Computed values

## FeCo2NiPd in P-1, P-1 atomic arrangement with 60% mixed pairs
PBEsol+DMFT results
maximum long-time d-shell magnetic moment in the paramagnetic phase: 2.279 μ_B
highest instantaneous on-site magnetic moment of the d electrons: 2.620 μ_B

## Pd3Al2Sn3 in R-3m, in the Pd3In2Sn3 lattice
rev-vdW-DF2 results
calculated VBM–CBM gap: 0.00 eV

## Na2CdSnSe4 in I-4
MACE-MPA-0 (machine-learned potential) results
remark: doubtful: it relaxed to a cell whose proportions differ from the given one's by over 8%
Debye temperature from elastic constants: 146.5 K

## LaAuO2 in Pnnm
DFT-PBEsol results
remark: doubtful
directional harmonic mean hole mass ⟨1/mh*⟩⁻¹: 0.968 m₀

## CoIr3 in Pm-3m
HSE03 results
calculated VBM–CBM gap: 0.00 eV

## Ba4Au2O in P21/m
MS-B86bl results
remark: doubtful: it includes the strain energy of another functional's geometry
formation energy per atom: -1.11 eV per atom

## Ni9In2GaN3 in P-3m1
LAK results
average DOS within approximately ±0.4 eV of the Fermi level: 0.372 states/eV per atom

## Nb3Ru5Ni4 in Pmmm, -3% isotropic strain within the (100) plane
PET-MAD-S 1.6 (machine-learned potential) results
cell volume per atom: 13.1 Å³/atom

## CNH6F in R3m
DFT-r2SCAN results
electron effective mass: 0.92 m₀

## YSc2In2N5 in I4/mmm
DFT-PBEsol results
elastic stiffness constant C33: 321.9 GPa
elastic stiffness constant C44: 122.5 GPa
νH: 0.232
aggregate compressional wave velocity VP: 7.330 km s⁻¹
transverse wave speed cT in a polycrystalline solid: 4.328 km s⁻¹
Debye temperature from elastic constants: 615.9 K

## AgCu2In5 in Cm
DFT-r2SCAN results
average DOS within approximately ±0.2 eV of the Fermi level: 0.312 states/eV per atom

## ordered Ba3Mo0.5W1.5O9 in R3
MS0 results
remark: doubtful: it includes the strain energy of another functional's geometry
formation energy per atom: -2.78 eV per atom

## Ba3NbFe2S9 in P-3m1, under 1 GPa
DFT-HSE06 results
cell volume per atom: 22.2 Å³/atom

## Ge2H12B2N2 in P21/c, at 2 GPa
LC-ωPBE results
calculated direct gap Eg,dir: 9.914 eV

## FeCoIn in P3m1
DFT-PBEsol results
magnetization M: 1.07 μB per atom

## Pt5Cu7 in Cm, +1.5% biaxial strain in the (001) plane
DFT-PBEsol results
average DOS within approximately ±0.4 eV of the Fermi level: 0.649 states/eV per atom
strain-induced change in total energy: 2.613 meV atom⁻¹
average in-plane stress (tensile positive): 2.103 GPa

## LaCoAl6 in P4/mmm
DFT-r2SCAN results
average DOS within approximately ±0.2 eV of the Fermi level: 0.395 states/eV per atom
GH: 56.92 GPa
Hill-averaged Young's modulus: 141.4 GPa
elastic stiffness constant C11: 163.1 GPa
elastic stiffness constant C12: 50.45 GPa
elastic stiffness constant C13: 57.18 GPa

## Sc4Ag2TlAl in R-3m
DFT-r2SCAN results
average DOS within approximately ±0.2 eV of the Fermi level: 0.653 states/eV per atom

## CaPt2GaSn in P4/nmm
SCAN results
calculated VBM–CBM gap: 0.00 eV

## PbZn3S4 in R3m
DFT-PBEsol results
formation energy per atom: -0.64 eV per atom

## ZrP2O6H2 in P-3m1
r2SCAN+D3(BJ) results
elastic stiffness constant C33: 24.04 GPa
elastic stiffness constant C44: 14.20 GPa
νH: 0.241

## In2Ga2NSb3 in P3m1
PET-OMat-S (machine-learned potential) results
remark: without LO-TO splitting
highest Γ-point phonon frequency: 497 cm-1

## Si2H2Cl4 in P21/c, at 2 GPa
r2SCAN+D3(BJ) results
min. optical phonon freq. at Γ (imag. as negative): 46.57 cm-1

## TaP in P-6m2
DFT-PBEsol results
bulk modulus K: 216 GPa
experimental value: TaP (I41md): bulk modulus = 225 GPa (synchrotron XRD in a diamond anvil cell)